Computed values

We ran PBEsol on rock-salt CsCl in Fm-3m and found that its theoretical band gap is 4.79 eV. In the lab, CsCl (CsCl type, Pm-3m) shows a band gap of 8.3 eV (mostly low-temperature values).
When HfTiN2 in P-6m2 is calculated with LDA, the density of states within about 0.2 eV of the Fermi level is 0.283 states/eV per atom.
When wurtzite AlSb is calculated with HSE06, the theoretical band gap is 1.64 eV. In the lab, AlSb (zincblende, F-43m) shows a band gap of 1.58 eV (300 K).
We ran PBEsol on Sr2ZrRuO6 in Amm2 (under 2 GPa) and found that its volume is 12.9 Å³ per atom.
We ran rev-vdW-DF2 on GeSb2Te4 in R3m and found that its density is 6.287 g/cm³, its mean distance to the nearest neighbour is 2.992 Å, its lattice constant a is 4.281 Å, its lattice constant c is 41.27 Å and its shortest distance from Ge to another atom is 2.851 Å. Experimentally, GeSb2Te4 (stable, layered, R-3m) has a density of 6.467 g/cm³ (calculated from lattice parameters).
We ran PBEsol on WS2 in Fd-3m and found that its Poisson's ratio (Hill average) is 0.226, its longitudinal speed of sound in a polycrystal is 4.531 km/s, its transverse speed of sound in a polycrystal is 2.696 km/s and its elastic Debye temperature is 347.1 K. Experimentally, WS2 (2M (monoclinic, 1T' layers), C2/m) has a Debye temperature of 213.4 K (powder, calorimetric, heat capacity).
We ran PBE+D3 on Zn4S2SeTe in P3m1 and found that its theoretical band gap is 0.68 eV.
When WMoO6 in Pmma (+2.4% shear strain between [100] and [001]) is calculated with PBE, the mean distance to the nearest neighbour is 1.822 Å, the shortest distance from W to its first shell of neighbours is 1.760 Å and the longest distance from W to its first shell of neighbours is 1.913 Å.
When ordered SnS1.25Se0.75 in P3m1 ((0001) in-plane biaxial strain of +3%) is calculated with PET-OMat-S+D3(BJ) (machine-learned potential), the energy relative to the unstrained cell is 16.55 meV/atom and the mean in-plane stress, positive in tension is 3.474 GPa.
We ran PBEsol on ordered Ga0.5Al0.5Sb in R3m and found that its elastic Debye temperature is 267.3 K.
When TaRuIrCo in Pmmm ([100] axis strained by +1.6%, remaining dimensions unchanged) is calculated with r2SCAN, the mean distance to the nearest neighbour is 2.698 Å, the shortest distance from Ru to its first shell of neighbours is 2.698 Å and the longest distance from Ru to its first shell of neighbours is 2.716 Å.
When ordered Ge0.75Sn0.25 in P-4m2 is calculated with revPBE, the density of states within about 0.2 eV of the Fermi level is 0.058 states/eV per atom.